Calculated properties

We ran HSE06@PBE on Se on the Te site in zinc-blende ZnTe (1 out of 16) and found that its computed largest energy gap near the Fermi level is 1.853 eV and its computed HOMO-LUMO gap is 1.853 eV. In experiments on undoped ZnTe (F-43m), the band gap is 2.39 eV (2 K).
We ran HSE06@PBE on CdMgTe3Zn (P3m1) and found that its computed largest energy gap near the Fermi level is 1.686 eV and its computed HOMO-LUMO gap is 1.686 eV.
When As6In7P (R3) is calculated with HSEsol, the computed largest energy gap near the Fermi level is 0.399 eV and the computed HOMO-LUMO gap is 0.399 eV.
When Ge on the Bi site (next to 2 S and 4 Te) in Bi4SSb2Te8 (P-1) (1 out of 8) is calculated with LDA, the computed largest energy gap near the Fermi level is 0.212 eV and the computed HOMO-LUMO gap is 0.000 eV.
We ran HSE06@PBE on Au2O4Sr (I41/a) and found that its computed largest energy gap near the Fermi level is 3.284 eV and its computed HOMO-LUMO gap is 3.284 eV.
We ran PW91 on Si on the Ge site in GeSSe (C2) (1 out of 12) and found that its computed largest energy gap near the Fermi level is 1.714 eV and its computed HOMO-LUMO gap is 1.714 eV.
We ran PBE+D4+U on a neutral Cd vacancy in CdSe3Zn2 (P3m1) (24-atom host supercell) (remark: doubtful: the moment doesn't fit the electron count, so bands are partly filled on this k-mesh) and found that its computed largest energy gap near the Fermi level is 1.052 eV and its computed HOMO-LUMO gap is 0.000 eV.
We ran PBEsol on neutral Zn on the Cd site in CdO6Ti2Zn (R3) (40-atom host supercell) and found that its computed largest energy gap near the Fermi level is 3.107 eV and its computed HOMO-LUMO gap is 3.107 eV.
We ran PBE on an atomically thin sheet of Ga2SSe and found that its computed largest energy gap near the Fermi level is 2.021 eV and its computed HOMO-LUMO gap is 2.021 eV.
We ran AM05 on Cd2S4SeZn3 (R3m) and found that its computed largest energy gap near the Fermi level is 1.131 eV and its computed HOMO-LUMO gap is 1.131 eV.
When SSeSn (Cm) is calculated with HSE06 (remark: doubtful), the computed largest energy gap near the Fermi level is 1.654 eV and the computed HOMO-LUMO gap is 1.654 eV. When SSeSn (alloy, P-3m1) is measured, the band gap is 1.59 eV (nanostructure, diffuse reflectance).
When P substituting for Sb in Al4SbAs3 (P-43m) (1 in 4) is calculated with LDA (VWN), the computed largest energy gap near the Fermi level is 0.859 eV and the computed HOMO-LUMO gap is 0.859 eV.
We ran PBEsol on P on the Se site in a sheet of molybdenum(IV) selenide (4.17% P doping) and found that its computed largest energy gap near the Fermi level is 1.476 eV and its computed HOMO-LUMO gap is 0.000 eV.
When Au substituting for Ni in Na2NiO2 (C2/m) (1 in 7) is calculated with r2SCAN, the computed largest energy gap near the Fermi level is 0.900 eV and the computed HOMO-LUMO gap is 0.900 eV.
We ran HSE06@PBE on alpha-AlF3 (R-3c) and found that its computed largest energy gap near the Fermi level is 10.21 eV and its computed HOMO-LUMO gap is 10.21 eV. Measurements on it find a band gap of 11.0 eV (approximate value).
When neutral Si on the Ge site in GeN2OSi (P1) (30-atom host supercell) is calculated with r2SCAN, the computed largest energy gap near the Fermi level is 4.488 eV and the computed HOMO-LUMO gap is 4.488 eV.